PET-MAD-S 1.6 (machine-learned potential) gives MgZn4S4Se [R3m, #160] (remark: without LO-TO splitting) a top zone-centre optical mode of 392 cm⁻¹.
As measured, RbBr (Fm-3m) has a highest zone-centre phonon of 88 cm⁻¹ (film, far-infrared transmission). DFT (PBEsol) gives rock-salt RbBr (remark: without LO-TO splitting) a top zone-centre optical mode of 86 cm⁻¹.
PET-OMat-S (machine-learned potential) gives KRbCo2F6 [Fm-3m, #225] (remark: without LO-TO splitting) a top zone-centre optical mode of 480 cm⁻¹.
PET-OMat-S (machine-learned potential) predicts that GeScGaSe4 [I-4m2, #119] (remark: without LO-TO splitting) has a top zone-centre optical mode of 244 cm⁻¹.
DFT (PBE) predicts that SnGeSe2 [Cm, #8] (remark: without LO-TO splitting) has a top zone-centre optical mode of 166 cm⁻¹.
DFT (PBEsol) gives L12 Pd3Au [Pm-3m, #221] (remark: without LO-TO splitting) a top zone-centre optical mode of 204 cm⁻¹.
DFT-LDA gives In2BP2As [Imm2] (remark: without LO-TO splitting) a top zone-centre optical mode of 708 cm⁻¹.
DFT (PBEsol) predicts that SnGe2Si3N8 [C2] (remark: without LO-TO splitting) has a top zone-centre optical mode of 940 cm⁻¹.